At the r2SCAN level, tetragonal AlBP₂ (No. 115) shows a volume of 15.9 Å³ per atom.
At the r2SCAN level, LaFe2P2 (I4/mmm) (remark: doubtful: it includes the strain energy of another functional's geometry) shows a formation energy of -0.85 eV per atom.
According to PBEsol, ScPb2TaO6 (Pmm2) (Pmm2 order with 67% unlike pairs) has a mean electron effective mass of 0.32 electron masses.
At the PBE level, cubic RbF (No. 216) shows a shear modulus (Hill average) of 2.86 GPa, a Young's modulus (Hill average) of 8.15 GPa, an energy relative to the rocksalt structure of 73.35 meV/atom and a Poisson's ratio (Hill average) of 0.423. In experiments on RbF (NaCl structure, Fm-3m), the Young's modulus is 33.35 GPa (polycrystal, 298 K, Voigt-Reuss-Hill average of single-crystal constants, from single-crystal elastic constants) and the Poisson's ratio is 0.299 (polycrystal, 298 K, Voigt-Reuss-Hill average of single-crystal constants, from single-crystal elastic constants). In experiments on RbF (rocksalt, Fm-3m), the shear modulus is 13 GPa.
At the PBE level, rock salt SrS shows a theoretical smallest direct gap of 3.014 eV. In experiments on it, the smallest direct gap is 4.83 eV (NaCl type, single crystal, 2 K, direct gap at X point).
According to PBE, orthorhombic Cd₂ZnO₃ (No. 71) has a density of 7.462 g/cm³, a mean distance to the nearest neighbour of 2.252 Å, a lattice constant a of 3.244 Å, a lattice constant b of 4.704 Å, a lattice constant c of 9.863 Å and a mean distance from the Cd site to its 6 nearest neighbours of 2.368 Å.
According to PET-OMat-S+D3(BJ) (machine-learned potential), Sr2ZrTiO6 (Fm-3m) has a volume of 13.1 Å³ per atom.
According to SCAN, α-Mg (remark: doubtful) has a mean Fermi velocity of 9.249 10⁵ m/s.
At the PBE level, VO₂(B) (+2% biaxial strain in the (100) plane) shows a volume of 11.6 Å³ per atom. In experiments on unstrained VO2 (C2/m), the volume is 11.42 Å³/atom (diffraction).
At the PBEsol level, hexagonal Ni₇Si₄ (No. 187) shows a lattice constant a of 3.822 Å, a lattice constant c of 9.697 Å, a density of 7.084 g/cm³, a mean distance to the nearest neighbour of 2.289 Å, a shortest distance from Si to its first shell of neighbours of 2.206 Å and a longest distance from Si to its first shell of neighbours of 2.527 Å.
At the r2SCAN level, monoclinic Ta₂VNb₃C₆ (No. 12) (+0.75% biaxial strain in the (100) plane) shows a density of states within about 0.4 eV of the Fermi level of 0.379 states/eV per atom, an energy relative to the unstrained cell of 2.809 meV/atom and a mean in-plane stress, positive in tension of 5.582 GPa.
According to PBE, monoclinic WVO₄ (No. 14) (-1.6% biaxial strain in the (010) plane) has a net magnetic moment of 0.33 μB per atom.
At the r2SCAN+rVV10 level, rhombohedral Ni₂P₂S₃Se₃ (No. 146) shows a formation energy of -0.38 eV per atom.
According to PET-OMat-S (machine-learned potential), β-Ca₃Al₂N₄ (+2% uniaxial strain along [001]) has an energy relative to the unstrained cell of 2.307 meV/atom and a uniaxial stress, positive in tension of 2.682 GPa.
At the r2SCAN level, orthorhombic PtSn₄ (No. 68) shows a longest distance from Pt to its first shell of neighbours of 2.816 Å.
At the PBEsol level, berlinite (AlPO₄) (No. 152) (+3% uniaxial strain along [11-20]) shows a mean transverse strain of -0.414 %.
At the MACE-MPA-0 (machine-learned potential) level, rhombohedral InGaAsSb (No. 160) (+2.4% biaxial strain in the (0001) plane) shows a lowest optical phonon at the zone centre (negative if imaginary) of 46.88 cm⁻¹.
At the PBE level, orthorhombic Ti₃MoN₂ (No. 44) (-3% biaxial strain in the (001) plane, other dimensions held) shows a density of states within about 0.2 eV of the Fermi level of 0.634 states/eV per atom, an energy relative to the unstrained cell of 40.53 meV/atom and a mean in-plane stress, positive in tension of -18.93 GPa.
At the PBE level, tetragonal TaRuC₂ (No. 123) shows a longitudinal speed of sound in a polycrystal of 6.276 km/s, a transverse speed of sound in a polycrystal of 3.126 km/s and an elastic Debye temperature of 473.6 K.
According to RPBE, hexagonal SiC (No. 187) (remark: doubtful: it includes the strain energy of another functional's geometry) has an energy relative to the wurtzite structure of 1389 meV/atom.
According to HSE06@PBE, cubic perovskite CsCdF3 (Pm-3m) (-1% biaxial strain in the (001) plane) has a theoretical band gap of 5.24 eV.
According to PBEsol, orthorhombic Cu₃ZnF₈ (No. 65) has a formation energy of -1.68 eV per atom.
At the PBE level, gamma-CsPbI₃ shows a density of 4.929 g/cm³, a mean distance to the nearest neighbour of 3.367 Å, a lattice constant a of 10.90 Å, a lattice constant b of 4.893 Å, a lattice constant c of 18.20 Å and a mean distance from the I site to its first shell of neighbours of 3.289 Å. When it is measured, a = 10.455, b = 4.801, c = 17.773 Å (powder X-ray diffraction, on the paper's own axes).
According to LDA, orthorhombic Pb₃HfNb₂O₉ (No. 65) (+1% biaxial strain in the (100) plane) has a density of states within about 0.4 eV of the Fermi level of 0.309 states/eV per atom, an energy relative to the unstrained cell of 1.719 meV/atom and a mean in-plane stress, positive in tension of 2.315 GPa.